Calculated properties

compound & space group & system & theory & result & experiment \\
\hline
Ca2CuGa & P21/m & - & the RPA on formation and cohesion (on r2SCAN's orbitals) & formation energy by the RPA -0.26 eV per atom; cohesive energy by the RPA 2.53 eV per atom & - \\
Ca2Pt2In & C2/c & - & r2SCAN+rVV10, with faces that a learned potential relaxed and DFT didn't & formation energy of a 5 nm particle, from slabs that a learned potential relaxed and DFT didn't -0.750 eV per atom & - \\
La$_3$NiIr$_2$ & Pnma & - & r²SCAN & shear modulus 17 GPa; Young's modulus 46 GPa & - \\
Sn$_3$Ge$_8$VTe$_{12}$ & Cm & - & r2SCAN+rVV10 & bulk modulus 36 GPa & - \\
Sn$_2$Sb$_2$Te$_4$S & P-3m1 & - & r2SCAN+rVV10 & bulk modulus 36 GPa & - \\
BeO & F-43m & - & HSE06 & computed least direct gap 9.60 eV; density 3.06 g/cm³; energy above competing phases 8 meV/atom & BeO (P63mc): band gap 10.59 eV (ground-state structure, not zinc-blende; at Γ), density 3.01 g/cm³ (theoretical density) \\
Sm2O3 & Immm & - & r2SCAN+rVV10 & volume 17 Å³/atom & Sm2O3 (C2/m): volume 14.97 Å³/atom (diffraction) \\
NbPt3 & Pmmn & (100) surface & r²SCAN & surface energy 1.9 J/m2 & - \\